When VHfO4 (space group Pmn21) is calculated with LAK (remark: doubtful: it includes the strain energy of another functional's geometry), the formation energy from the elements is -3.28 eV per atom.

When CdMgTe2 (space group P-4m2) (ε_[001] = -1.2%, uniaxial) is calculated with SevenNet-l3i5 (machine-learned potential), the lowest ω_opt(Γ) (< 0 if imaginary) is 36.50 cm-1.

When BaLiAs (space group P-6m2) ((0001) biaxial strain, ε = +1.2%) is calculated with r2SCAN meta-GGA (remark: doubtful; without LO-TO splitting), the highest Γ-point phonon frequency is 404 cm-1.

When ZnCdTe2 (space group P3m1) ((0001) biaxial strain, ε = -3%) is calculated with DFT (PBEsol), the theoretical band gap Eg is 0.69 eV.

When K2ZnZrS4 (space group F-43m) is calculated with DFT (PBE), the formation energy from the elements is -0.98 eV per atom.

We ran DFT (PBEsol) on Al3Ga2InN6 (space group P3m1) (ε_[0001] = -1%, uniaxial) and found that its conduction-band effective mass is 0.25 m_e.

We ran r2SCAN meta-GGA on a sheet of As6SSe4Te4 (on the lattice of Sb6SSe4Te4) (remark: doubtful: a control may not isolate what it is meant to, or may not be quite as described) and found that its ionization potential is 5.65 eV.

We ran PET-OMat-S (machine-learned potential) on BiGaPt2 (space group Pmmn) (-3% equibiaxial strain in (001), other strain components zero) and found that its total energy per atom referenced to zero strain is 35.68 meV/atom and its mean in-plane stress σ∥ (positive = tensile) is -10.10 GPa.

We ran DFT (PBE) on InSc3Y2N6 (space group Cm) and found that its lattice parameter a is 17.17 Å, its unit-cell edge length b is 3.318 Å, its c is 5.712 Å, its density is 5.518 g/cc, its mean nearest-neighbour distance is 2.296 Å and its angle β between the conventional lattice vectors a and c is 108.8 °.

When antifluorite dirhodium phosphide is calculated with MACE-MPA-0 (machine-learned potential), the Voigt–Reuss–Hill shear modulus is 101.2 GPa, the E_Hill is 265.3 GPa, the elastic constant C11 is 469.7 GPa, the elastic constant C12 is 116.2 GPa, the elastic constant C44 is 68.37 GPa and the νH is 0.311.

We ran rigid-ion Morse (force field) on SnGeO4 (space group Cmmm) ((001) biaxial strain, ε = +1%) and found that its lowest ω_opt(Γ) (< 0 if imaginary) is 168.1 cm-1.

We ran MACE-MPA-0 (machine-learned potential) on Hf2GeSiO8 (space group I-4) (ε_[100] = +1.5%, uniaxial) and found that its cell volume per atom is 10.3 Å3/atom.

We ran DFT (PBEsol) on ZrHfGeSiO8 (space group I-4) and found that its cell volume per atom is 10.0 Å3/atom.

We ran PET-MAD-S 1.6 (machine-learned potential) on WBa3S6 (space group Fm-3m) (remark: without LO-TO splitting) and found that its highest Γ-point phonon frequency is 462 cm-1.

We ran r2SCAN meta-GGA on La4Y2O9 (space group R3) and found that its theoretical Eg (direct) is 4.523 eV.

When PtZrS4 (space group P2/m) is calculated with PBE+D3(BJ), the lattice parameter a is 5.625 Å, the unit-cell edge length b is 3.611 Å, the c is 5.832 Å, the density is 5.817 g/cc, the mean nearest-neighbour distance is 2.451 Å and the angle β between the conventional lattice vectors a and c is 92.89 °.

When Mo5ZrN6 (space group C2/m) is calculated with rVV10, the N(E) within ~0.4 eV of EF is 0.391 states/eV per atom.

We ran MACE-MPA-0 (machine-learned potential) on Hf3Sn3P5N3 (space group P-6) and found that its lowest ω_opt(Γ) (< 0 if imaginary) is -120.8 cm-1.

When HfV2Si (space group Fm-3m) (ε_[001] = +3%, uniaxial) is calculated with revPBE (remark: doubtful), the N(E) within ~0.2 eV of EF is 0.958 states/eV per atom and the mean magnitude of the group velocity on the Fermi surface is 1.958 10⁵ m/s.

When Zn8S5Se3 (space group P3m1) (ε_[1-100] = -1%, uniaxial) is calculated with DFT (PBEsol), the conduction-band effective mass is 0.14 m_e.

We ran PET-OMat-S (machine-learned potential) on CuAu-ordered Ga2PAs and found that its lowest ω_opt(Γ) (< 0 if imaginary) is 83.61 cm-1.

In the lab, BiTeCl (P63mc) shows a band gap of 0.77 eV (an absorption edge that doping may raise slightly, at 5 K, by infrared transmission, on thin flakes). We ran PBE0 on bismuth tellurochloride (space group P63mc) ((0001) biaxial strain, ε = +0.8%) and found that its theoretical band gap Eg is 2.30 eV.

We ran DFT (PBE) on NiRuZrSi2 (space group I-4m2) and found that its elastic constant C33 is 315.3 GPa, its elastic constant C44 is 89.68 GPa, its Drude plasma energy ħω_p averaged over directions is 4.458 eV, its Drude plasma frequency for light polarized in the basal plane is 3.841 eV, its Drude plasma energy ħω_p along the c axis is 5.487 eV and its direction-averaged ρλ is 12.61 10⁻¹⁶ Ω m².

When ZrSi2O6 (space group C2) is calculated with DFT (PBE), the average of the 4 shortest interatomic distances from the Zr site is 1.965 Å.